{"compound": "BN", "space_group": "#187", "system": "uniaxial strain ∥ [0001]: +1%", "method": "DD-PBE0", "calculated band gap [eV]": 6.50, "experiment": "unstrained BN (P-6m2): optical gap 6.04 eV (deep-UV cryogenic micro-photoluminescence of the exciton)"}
{"compound": "AuAgCu10", "space_group": "#12", "method": "r2SCAN+SOC", "calculated band gap [eV]": 0.00}
{"compound": "Al2TeS4", "space_group": "#12", "system": "with the lattice vectors of Ga2TeS4", "method": "HSE06+D3", "calculated band gap [eV]": 2.57}
{"compound": "ZrSn2S4Te2", "space_group": "#156", "method": "optB88-vdW", "calculated band gap [eV]": 0.00}
{"compound": "Ba2LaNbO6", "space_group": "I4/m", "system": "+0.8% uniaxial strain along [100]", "method": "revM11", "calculated band gap [eV]": 10.23}
{"compound": "cinnabar (HgS)", "space_group": "P3221", "system": "+3% biaxial strain in the (0001) plane, other dimensions held", "method": "rev-vdW-DF2", "remark": "doubtful: two programs disagree under rev-vdW-DF2", "calculated band gap [eV]": 1.52, "experiment": "unstrained HgS (P3121): band gap 2.1 eV (red form)"}
{"compound": "CdZn3Se3Te", "space_group": "Cm", "system": "-1.5% uniaxial strain along [001]", "method": "MN12-SX", "calculated band gap [eV]": 1.30}
{"compound": "Cd2HgTe3", "space_group": "#31", "method": "GGA-PBEsol", "remark": "doubtful: the gap is so narrow that the bands may be crossed or inverted", "calculated band gap [eV]": 0.08}
{"compound": "ordered W0.5Mo0.5Si2", "space_group": "#123", "method": "GGA-PBEsol", "calculated band gap [eV]": 0.00}
{"compound": "Sn2TiSr3O9", "space_group": "#164", "method": "RS-DDH", "calculated band gap [eV]": 5.35}
{"compound": "CaO2", "space_group": "Cmcm", "system": "+1.5% biaxial strain in the (001) plane", "method": "HSEsol", "calculated band gap [eV]": 4.31}
{"compound": "WNb2Ta3", "space_group": "#65", "method": "revTPSS", "calculated band gap [eV]": 0.00}